GGA-PBEsol predicts that a (100)-oriented slab of CsF2H (about 9 Å thick (on the ordered crystal's own axes), with Br for the outermost F) has a theoretical Eg^dir of 4.023 eV. PBE0@PBE predicts that a (001)-oriented surface of stolzite (O4PbW) (11.9 Å film) has a theoretical Eg^dir of 5.142 eV. In the lab, bulk O4PbW (scheelite, I41/a) shows a band gap of 3.9 eV. LDA gives the (11-20) surface of PbSbAsO6 (P312) (7.7 Å film) a theoretical Eg^dir of 2.352 eV. rSCAN gives a (100)-oriented surface of Hg2MgSeTe2 (#119) (6.9 Å film) a theoretical Eg^dir of 1.034 eV. GGA-PBEsol predicts that a (100)-oriented surface of As2In3Sb (#119) (4.4 Å film) has a theoretical Eg^dir of 1.057 eV. HSE06@PBE predicts that a (110)-oriented surface of cubic BP (8.0 Å film) has a theoretical Eg^dir of 2.011 eV. As measured, BP (F-43m) has a smallest direct gap of 4.25 eV (film, photo- and electroreflectance). HSE06@PBE gives stishovite (O2Si) (#136) a theoretical Eg^dir of 7.534 eV. In the lab, it shows an optical gap of 8.75 eV (single crystal, 290 K, optical absorption threshold). PBE+D3 gives a (10-10)-oriented surface of wurtzite AlN (#186) (21.4 Å film) a theoretical Eg^dir of 3.018 eV. In the lab, bulk AlN (2H, P63mc) shows a band gap of 6.2 eV (direct). HSE06@PBE gives LiCa4GaAs4 (Cm) a theoretical Eg^dir of 0.797 eV. HSE06@PBE predicts that the (100) surface of θ-Al2O3 (C2/m) (5.8 Å film) has a theoretical Eg^dir of 6.221 eV. Measurements on bulk Al2O3 (α, corundum, R-3c) find a band gap of 8.75 eV. r²SCAN predicts that T2-Al2C2Mg (#164) has a theoretical Eg^dir of 3.403 eV. HSE06@PBE predicts that a sheet of MoSTe (Cm) (3 layers) has a theoretical Eg^dir of 1.526 eV.